First-principles data

According to DD-RSH-CAM with spin-orbit coupling, HfSnO4 (space group P2/c) has a theoretical band gap of 6.43 eV.
According to r2SCAN+U+rVV10, HoVO3 (space group Pnma) has a formation energy of -3.35 eV per atom.
At the r2SCAN, against HSE06's band edges level, vanadium replacing Ti in HfTi3O8 (space group P2/c) shows a defect's donor level, below the conduction-band bottom of 1.91 eV, a defect's acceptor level, above the valence-band top of 3.05 eV and a defect's deepest level, from the nearer band edge of 1.91 eV.
According to DFT-r2SCAN, a (001)-oriented surface of Pd5InP (space group P4/mmm) has a surface energy of 1.43 J/m².
In experiments on ZnTiO3 (R-3), the band gap is 3.1 eV. At the DD-r2SCANH with spin-orbit coupling level, ilmenite-type ZnTiO3 (space group R-3) shows a theoretical band gap of 5.24 eV.
In the lab, PdGe (Pnma) shows a volume of 15.75 Å³/atom (diffraction). According to DFT-PBEsol, orthorhombic palladium monogermanide (compare: elements) has a volume in PBEsol of 15.82 Å³ per atom and a formation energy in PBEsol of -0.514 eV per atom.
At the an estimate of Ce³⁺'s light (PBEsol ΔSCF and a learned potential's force constants) level, palmierite-type tristrontium phosphate shows an estimated Stokes shift of Ce³⁺ of 0.06 eV and an estimated width of each of Ce³⁺'s two emission bands at 300 K of 99 meV.
At the TASK level, magnesium metagermanate ilmenite shows a theoretical excess of the least direct gap over the band gap in TASK of 0.13 eV.
At the DFT-r2SCAN level, Ti2CuSi4 (space group Cmcm) shows a volume of 13.8 Å³ per atom.
According to DFT-r2SCAN, Gd2B4O9 (space group P-1) (remark: the magnetic order is undecided) has a net magnetic moment of 0.00 μB per atom.
According to r2SCAN+rVV10, a (010)-oriented surface of BGGSe (space group P1) (remark: from the mean of two faces 1.1 eV apart) has a semilocal electron affinity of 3.76 eV and a semilocal ionisation energy of 6.02 eV.
According to DFT-r2SCAN, an interstitial C atom in MoRu3 (space group P-6m2) has a binding energy of one added C atom of -0.31 eV, a volume that one added C atom takes up of 7.0 Å³ and a change of the cell's net moment with one C atom added of 0.00 μB.
At the r2SCAN+rVV10 level, a (100)-oriented surface of Cd4Te3S (space group Pmm2) shows a surface energy of 0.39 J/m².
According to DFT-r2SCAN, a (011)-oriented surface of Sc2Zr3Ge4 (space group Pnma) has a surface energy of 1.56 J/m².
According to DFT-r2SCAN, Li2MgIr (space group P-43m) has a formation energy of -0.15 eV per atom.
According to DD-RSH-CAM, as a correction to r2SCAN, the (100) surface of orthorhombic ZnSiN2 (space group Pna21) has an electron affinity by DD-RSH-CAM of 1.83 eV and an ionisation energy by DD-RSH-CAM at the most stable face of 7.34 eV.